First-principles data

formula & symmetry & case & theory & remark & highest zone-center phonon [cm-1] & measured \\
\hline
orthorhombic TaMo & Cmmm & - & DFT-PBE & without LO-TO splitting & 214 & - \\
tetragonal MoAlN & P4/nmm & - & PET-MAD-S 1.6 (machine-learned potential) & without LO-TO splitting & 621 & - \\
B2 RbCl & - & uniaxially strained by +2.4% along [110] & SevenNet-l3i5 (machine-learned potential) & without LO-TO splitting & 94 & RbCl (Fm-3m): highest zone-centre phonon = 118 cm⁻¹ (film, far-infrared transmission) \\
hexagonal KSrCO3F & P-6m2 & uniaxially strained by +1.5% along [0001] & DFT-PBE & without LO-TO splitting & 1398 & - \\
HgCdTe2 & P63mc & - & MACE-MPA-0 (machine-learned potential) & without LO-TO splitting & 145 & - \\
SnGeO4 & Cmmm & - & MACE-MPA-0 (machine-learned potential) & without LO-TO splitting & 733 & - \\
anatase TiO2 & I41/amd & +1% uniaxial strain along [110] & Buckingham (force field) & without LO-TO splitting & 821 & unstrained TiO2 (anatase, I41/amd): highest zone-centre phonon = 639 cm⁻¹ (powder, Raman) \\
tetragonal GeSi7 & P-4m2 & - & DFT (LDA) & without LO-TO splitting & 511 & - \\
half-Heusler NbCoSb & - & biaxially strained by +2.4% in the (001) plane & vdW-DF2 & without LO-TO splitting & 189 & - \\
monoclinic InAl3O6 & Cm & - & MACE-MPA-0 (machine-learned potential) & without LO-TO splitting & 799 & - \\
alpha-MgCl2 & R-3m & under an applied pressure of 2 GPa & PBE+D3(BJ) & without LO-TO splitting & 357 & - \\
AlBr3 & - & sheet, in the IrBr3 lattice & DFT-PBEsol & without LO-TO splitting & 406 & - \\
SiGe & Pmma & +3% biaxial strain in the (010) plane, other dimensions held & GFN1-xTB (tight binding) & without LO-TO splitting & 364 & Si0.5Ge0.5 (diamond-type random alloy, Fd-3m): highest zone-centre phonon = 490 cm⁻¹ (film, 300 K, Raman scattering) \\
half-Heusler YNiBi & - & +3% biaxial strain in (001), no Poisson relaxation & revPBE & without LO-TO splitting & 163 & - \\
orthorhombic TiW & Cmmm & biaxially strained by +1.6% in the (010) plane & MACE-MPA-0 (machine-learned potential) & without LO-TO splitting & 208 & - \\
ZrRu3C & Pm-3m & - & DFT-PBE & without LO-TO splitting & 528 & - \\